Simulation summary

wurtzite BeO (P63mc) (+3% uniaxial strain along [0001]) was studied in PBE, where its mean high-frequency relative permittivity equals 3.107. In the lab, unstrained BeO (alpha, P63mc) shows an electronic permittivity of 3 (300 K, approximate).

Within r2SCAN+D3(BJ), monoclinic Sc2MgGeO6 (P21/c) (P = 15 GPa) is found to have a mean high-frequency relative permittivity of 4.211 and a polarization-averaged long-wavelength refractive index of 2.052.

Within PBE+D3(BJ), zinc-blende BP (F-43m) is found to have a mean high-frequency relative permittivity of 9.149, a polarization-averaged long-wavelength refractive index of 3.025 and a refractive index difference ne − no of 0.000. In experiments on it, the electronic permittivity is 7.8 (300 K) and the refractive index is 3.1 (zincblende, visible range).

Li2NiH4 (I4/mmm) was studied in PBEsol (remark: doubtful), where its mean high-frequency relative permittivity equals 6.260 and its polarization-averaged long-wavelength refractive index equals 2.502.

rhombohedral NbNaO3 (R3m) was studied in PBEsol, where its mean high-frequency relative permittivity equals 5.188, its polarization-averaged long-wavelength refractive index equals 2.278 and its refractive index difference ne − no equals -0.108.

rhombohedral TiHfPb2O6 (R3m) was studied in PBEsol, where its mean high-frequency relative permittivity equals 6.901.

Within LDA, tetragonal RbN3 (P4/mmm) is found to have a mean high-frequency relative permittivity of 2.562, a polarization-averaged long-wavelength refractive index of 1.601, a refractive index difference ne − no of 0.414 and a lowest ω_opt(Γ) (< 0 if imaginary) of 126.8 cm-1.

Within PBEsol, SnSe2 (I-42d) (on the lattice of SnS2) (remark: doubtful) is found to have a mean high-frequency relative permittivity of 9.784 and a polarization-averaged long-wavelength refractive index of 3.128. As measured, unstrained SnSe2 (P-3m1) has an electronic permittivity of 9.4 (along c) and a refractive index of 3.26 (at 589 nm, middle principal value).

Cs4HgP2 (R-3m) was studied in PBEsol (remark: doubtful), where its mean high-frequency relative permittivity equals 5.532 and its polarization-averaged long-wavelength refractive index equals 2.352.

CuAlTi2O6 (R3) was studied in r2SCAN+D3(BJ)-ATM (remark: doubtful), where its mean high-frequency relative permittivity equals 8.217 and its polarization-averaged long-wavelength refractive index equals 2.867.

zinc-blende AlP (F-43m) was studied in PBE, where its mean high-frequency relative permittivity equals 8.157, its polarization-averaged long-wavelength refractive index equals 2.856 and its refractive index difference ne − no equals 0.000. In experiments on AlP (F-43m), the electronic permittivity is 7.6 (zincblende, 300 K) and the refractive index is 3 (zincblende, 298 K).

zincblende MgTe was studied in PBEsol, where its mean high-frequency relative permittivity equals 5.583, its polarization-averaged long-wavelength refractive index equals 2.363 and its refractive index difference ne − no equals 0.000.